Al₂S₂Se (C2/m) by PET-MAD-S 1.6+D3(BJ) (machine-learned potential) => E_f -1.18 eV per atom
chalcopyrite magnesium silicon arsenide by HSE => calculated minimum direct band gap 1.815 eV; vs measured: band gap = 1.83 eV
AlGa₄N₂As₃ (R3m), +1% biaxial strain parallel to (0001) by PET-OMat-S (machine-learned potential) => lowest zone-center optical phonon frequency (negative if imaginary) 44.22 1/cm
SnV₃C₂ (P6₃/mmc), lattice fixed to that of V₃AlC₂ by GGA-PBEsol => 300 K lattice-scattering resistivity in the basal plane 24.50 μΩ·cm, 300 K lattice-scattering resistivity along c 66.26 μΩ·cm, electron-phonon coupling strength λ 0.584, electron mean free path λ (300 K) 3.335 nm
NaAgS (P4/nmm) by r²SCAN => electron effective mass m* 0.18 m0
Al₄Fe₃MnY₂C₂ (Fmmm) by GGA-PBEsol (remark: without LO-TO splitting) => highest phonon wavenumber at q = 0 (without LO–TO splitting) 728 1/cm
AlIn₄As₃Sb₂ (Imm2) by r²SCAN (remark: without LO-TO splitting) => highest phonon wavenumber at q = 0 (without LO–TO splitting) 327 1/cm
Cu₂RbCs₃P₂ (Pm), -2.4% biaxial strain parallel to (100) by GGA-PBEsol (remark: doubtful) => static εr 13.5
SnZrO₄ (C2/m) by rigid-ion Morse (force field) => Γ-point frequency of the computational cell's topmost phonon branch 931.2 1/cm, mixing enthalpy with respect to C2/m SnO₂ and C2/m ZrO₂ -0.795 meV atom⁻¹
Hf2GaN (P63/mmc) by HSE (remark: without LO-TO splitting) => highest phonon wavenumber at q = 0 (without LO–TO splitting) 544 1/cm
Zr2AlC (R-3m), on the lattice of Zr2GaC by vdW-DF3-opt1 => density of states within about 0.2 eV of the Fermi energy 0.382 states/eV per atom, avg. Fermi velocity vF 4.563 10⁵ m/s
MoNaCs₂F₆ (Fm3̄m) by HSE => mean atomic volume 17.7 Å³ per atom
Zn2ScAl3O8 (R-3m) by r²SCAN => electron effective mass m* 0.38 m0
Te₃SeO₈ (Pm) by HSE06+D3(BJ) => calculated E_gap 4.70 eV
CaBaTe₂ (R3m) by DFT-LDA => E_f -1.67 eV per atom
WTiRu6 (P-6m2) by GAM => density of states within about 0.2 eV of the Fermi energy 1.308 states/eV per atom